We ran PET-OMat-S (machine-learned potential) on Ba1 Br3 Fe4 P3 Sr1 (space group Amm2) and found that its Voigt–Reuss–Hill shear modulus is 16.09 GPa, its E_Hill is 41.80 GPa, its ω_max(Γ) of the simulation cell is 375.5 cm-1, its enthalpy of mixing ΔH_mix from the Amm2 end members Ba₂Fe₄P₃Br₃ and Sr₂Fe₄P₃Br₃ is -10.35 meV atom⁻¹, its Hill-averaged Poisson ratio is 0.299 and its polycrystalline P-wave velocity is 3.444 km s⁻¹.

We ran SevenNet-0 (machine-learned potential) on Hf2Zr4C3N3 (space group C2/m) and found that its Voigt–Reuss–Hill shear modulus is 126.1 GPa, its E_Hill is 322.1 GPa, its Hill-averaged Poisson ratio is 0.277, its polycrystalline P-wave velocity is 6.809 km s⁻¹, its S-wave velocity of the polycrystalline material is 3.781 km s⁻¹ and its elastic-constant Debye temperature TD is 539.6 K.

We ran PET-OMat-S (machine-learned potential) on C1 Cd1 Si1 Te1 (space group R3m) and found that its Voigt–Reuss–Hill shear modulus is 16.55 GPa, its E_Hill is 44.16 GPa, its C11 is 86.93 GPa, its C12 is 49.42 GPa, its C13 is 13.41 GPa and its C33 is 80.43 GPa.

We ran PET-OMAD-S (machine-learned potential) on Ag8 K1 Na3 S6 (space group Cm) and found that its Voigt–Reuss–Hill shear modulus is 13.98 GPa, its E_Hill is 37.55 GPa, its ω_max(Γ) of the simulation cell is 278.3 cm-1, its enthalpy of mixing ΔH_mix from the C2/m end members K₂Ag₄S₃ and Na₂Ag₄S₃ is 2.627 meV atom⁻¹, its Hill-averaged Poisson ratio is 0.343 and its polycrystalline P-wave velocity is 3.322 km s⁻¹.

When Mo8MnCoPt2Ni4 (space group I4/mmm) is calculated with PET-OMat-S (machine-learned potential), the Voigt–Reuss–Hill shear modulus is 93.50 GPa, the E_Hill is 247.8 GPa, the ω_max(Γ) of the simulation cell is 267.9 cm-1 and the enthalpy of mixing ΔH_mix from the P4/mmm end members Mo₄CoPtNi₂ and Mo₄MnPtNi₂ is -1.968 meV atom⁻¹.

When TiIrO4 (space group Cmmm) is calculated with SevenNet-l3i5 (machine-learned potential), the Voigt–Reuss–Hill shear modulus is 77.49 GPa and the E_Hill is 209.3 GPa.

When rock salt tin monosulfide (space group Fm3̄m) is calculated with SevenNet-0 (machine-learned potential), the Voigt–Reuss–Hill shear modulus is 18.54 GPa, the E_Hill is 49.78 GPa, the C11 is 111.1 GPa, the C12 is 23.43 GPa, the C44 is 9.50 GPa and the Hill-averaged Poisson ratio is 0.343. In the lab, SnS (Pnma) shows a shear modulus of 23.11 GPa (polycrystal, 97% dense, ultrasonic speeds), a Young's modulus of 39.6 GPa (ultrasonic pulse echo) and a Poisson's ratio of 0.37 (ultrasonic pulse echo).

When Au2 K5 Na1 O2 (space group I4/mmm) is calculated with MACE-MPA-0 (machine-learned potential), the Voigt–Reuss–Hill shear modulus is 11.99 GPa, the E_Hill is 30.28 GPa and the ω_max(Γ) of the simulation cell is 327.5 cm-1.

We ran SevenNet-0 (machine-learned potential) on As1 Ga5 Sb4 (space group Imm2) and found that its Voigt–Reuss–Hill shear modulus is 17.36 GPa and its E_Hill is 45.92 GPa.

When Al2 Ge1 Si1 Y2 (space group Amm2) is calculated with SevenNet-0 (machine-learned potential), the Voigt–Reuss–Hill shear modulus is 28.04 GPa and the E_Hill is 75.28 GPa.

We ran PET-OMAD-S (machine-learned potential) on H4 K1 Na3 (space group Pm3̄m) and found that its Voigt–Reuss–Hill shear modulus is 15.19 GPa, its E_Hill is 35.84 GPa, its enthalpy of mixing ΔH_mix from the Fm3̄m end members NaH and KH is 43.02 meV atom⁻¹, its Hill-averaged Poisson ratio is 0.180, its polycrystalline P-wave velocity is 5.200 km s⁻¹ and its S-wave velocity of the polycrystalline material is 3.250 km s⁻¹.

When Al1 As4 Ga4 P1 (space group I4̄m2) is calculated with MACE-MPA-0 (machine-learned potential), the Voigt–Reuss–Hill shear modulus is 36.91 GPa, the E_Hill is 94.65 GPa, the C11 is 130.6 GPa, the C12 is 32.42 GPa, the C13 is 56.26 GPa and the C33 is 100.5 GPa.

We ran rigid-ion Morse (force field) on lithium zinc germanate (Li₂ZnGeO₄) (space group C2/m) and found that its Voigt–Reuss–Hill shear modulus is 68.22 GPa and its E_Hill is 177.0 GPa.

We ran PET-OMat-S (machine-learned potential) on Fe1 P1 Sb1 Sc3 Y3 (space group Pm) and found that its Voigt–Reuss–Hill shear modulus is 36.21 GPa, its E_Hill is 91.68 GPa, its ω_max(Γ) of the simulation cell is 239.2 cm-1, its enthalpy of mixing ΔH_mix from the Amm2 end members Y₃Sc₃FeSb₂ and Y₃Sc₃FeP₂ is 8.011 meV atom⁻¹, its Hill-averaged Poisson ratio is 0.266 and its polycrystalline P-wave velocity is 4.795 km s⁻¹.

We ran EAM (force field) on Mo5 Ti2 (space group C2/m) and found that its Voigt–Reuss–Hill shear modulus is 96.28 GPa, its E_Hill is 249.0 GPa, its Hill-averaged Poisson ratio is 0.293, its polycrystalline P-wave velocity is 6.226 km s⁻¹, its S-wave velocity of the polycrystalline material is 3.368 km s⁻¹ and its elastic-constant Debye temperature TD is 443.3 K.

We ran MACE-MPA-0 (machine-learned potential) on MnFeB2 (space group Pmn21) and found that its Voigt–Reuss–Hill shear modulus is 181.1 GPa and its E_Hill is 421.2 GPa.

We ran PET-OMat-S (machine-learned potential) on C1 N1 Nb1 Ta1 (space group P3m1) and found that its Voigt–Reuss–Hill shear modulus is 182.0 GPa, its E_Hill is 454.5 GPa, its C11 is 536.6 GPa, its C12 is 172.0 GPa, its C13 is 149.7 GPa and its C33 is 716.1 GPa.

When Co1 Mn1 P2 (space group Pmn2₁) is calculated with PET-OMat-S (machine-learned potential), the Voigt–Reuss–Hill shear modulus is 106.5 GPa, the E_Hill is 264.8 GPa, the Hill-averaged Poisson ratio is 0.244, the polycrystalline P-wave velocity is 7.048 km s⁻¹, the S-wave velocity of the polycrystalline material is 4.103 km s⁻¹ and the elastic-constant Debye temperature TD is 599.7 K.

When Al2 Ga2 O8 Si1 (space group C2/m) is calculated with MACE-MPA-0 (machine-learned potential), the Voigt–Reuss–Hill shear modulus is 97.37 GPa, the E_Hill is 245.9 GPa, the Hill-averaged Poisson ratio is 0.263, the polycrystalline P-wave velocity is 8.313 km s⁻¹, the S-wave velocity of the polycrystalline material is 4.716 km s⁻¹ and the elastic-constant Debye temperature TD is 719.9 K.

We ran GGA-PBEsol on Hg1 Se1 Te1 Zn1 (space group R3m) (remark: doubtful) and found that its Voigt–Reuss–Hill shear modulus is 18.45 GPa, its E_Hill is 49.39 GPa, its C11 is 79.28 GPa, its C12 is 38.39 GPa, its C13 is 33.48 GPa and its C33 is 89.15 GPa.

When Ti2TaW3 (space group P3m1) is calculated with EAM (force field), the Voigt–Reuss–Hill shear modulus is 85.88 GPa, the E_Hill is 223.0 GPa, the C11 is 319.5 GPa, the C12 is 123.5 GPa, the C13 is 107.6 GPa and the C33 is 343.4 GPa.

We ran SevenNet-0 (machine-learned potential) on Co1 Cu1 (space group P6̄m2) and found that its Voigt–Reuss–Hill shear modulus is 48.10 GPa, its E_Hill is 129.8 GPa, its C11 is 226.9 GPa, its C12 is 132.0 GPa, its C13 is 85.80 GPa and its C33 is 231.2 GPa.

When C3 Ge1 Sn4 (space group P4̄3m) is calculated with GGA-PBEsol, the Voigt–Reuss–Hill shear modulus is 55.45 GPa, the E_Hill is 140.6 GPa, the ω_max(Γ) of the simulation cell is 516.7 cm-1 and the enthalpy of mixing ΔH_mix from the F4̄3m end members SnGe and SnC is 218.0 meV atom⁻¹.

We ran MACE-MPA-0 (machine-learned potential) on As1 Nb1 P1 Ta1 (space group Imm2) and found that its Voigt–Reuss–Hill shear modulus is 115.8 GPa and its E_Hill is 291.1 GPa.

When N5 Ti4 Zr1 (space group Immm) is calculated with PET-MAD-S 1.6 (machine-learned potential), the Voigt–Reuss–Hill shear modulus is 147.8 GPa, the E_Hill is 369.0 GPa, the Hill-averaged Poisson ratio is 0.248, the polycrystalline P-wave velocity is 8.733 km s⁻¹, the S-wave velocity of the polycrystalline material is 5.052 km s⁻¹ and the elastic-constant Debye temperature TD is 771.9 K.

When Co1 Ni1 Pd1 (space group P3m1) is calculated with EAM (force field), the Voigt–Reuss–Hill shear modulus is 55.81 GPa, the E_Hill is 150.0 GPa, the C11 is 254.6 GPa, the C12 is 122.7 GPa, the C13 is 104.6 GPa and the C33 is 268.8 GPa.

We ran PET-MAD-S 1.6 (machine-learned potential) on Mo1 N2 W1 (space group P3m1) and found that its Voigt–Reuss–Hill shear modulus is 65.13 GPa, its E_Hill is 179.3 GPa, its C11 is 311.9 GPa, its C12 is 124.7 GPa, its C13 is 258.9 GPa and its C33 is 544.0 GPa.

We ran GGA-PBE on Al3 As3 In1 P1 (space group Pmm2) and found that its Voigt–Reuss–Hill shear modulus is 37.41 GPa, its E_Hill is 94.30 GPa, its enthalpy of mixing ΔH_mix from the Pmm2 end members In₄PAs₃ and Al₄PAs₃ is 11.06 meV atom⁻¹, its Hill-averaged Poisson ratio is 0.260, its Vickers hardness HV from an empirical formula is 5.649 GPa and its polycrystalline P-wave velocity is 5.457 km s⁻¹.

We ran rVV10 on Al1 B5 N6 (space group P6̄2m) and found that its Voigt–Reuss–Hill shear modulus is 71.32 GPa and its E_Hill is 179.6 GPa.

When Al1 Ga1 O6 Sc2 (space group R3) is calculated with SevenNet-0 (machine-learned potential), the Voigt–Reuss–Hill shear modulus is 79.75 GPa, the E_Hill is 208.1 GPa, the C11 is 321.4 GPa, the C12 is 156.7 GPa, the C13 is 106.7 GPa and the C33 is 246.2 GPa.

We ran PET-OMAD-S (machine-learned potential) on Br2 Cl1 Cs1 Pb1 (space group P4/mmm) and found that its Voigt–Reuss–Hill shear modulus is 7.70 GPa, its E_Hill is 20.67 GPa, its ω_max(Γ) of the simulation cell is 132.2 cm-1, its Hill-averaged Poisson ratio is 0.343, its polycrystalline P-wave velocity is 2.648 km s⁻¹ and its S-wave velocity of the polycrystalline material is 1.296 km s⁻¹.

When Bi1 O10 P2 Sb1 (space group P1̄) is calculated with MACE-MPA-0 (machine-learned potential), the Voigt–Reuss–Hill shear modulus is 38.18 GPa, the E_Hill is 95.46 GPa and the ω_max(Γ) of the simulation cell is 976.9 cm-1.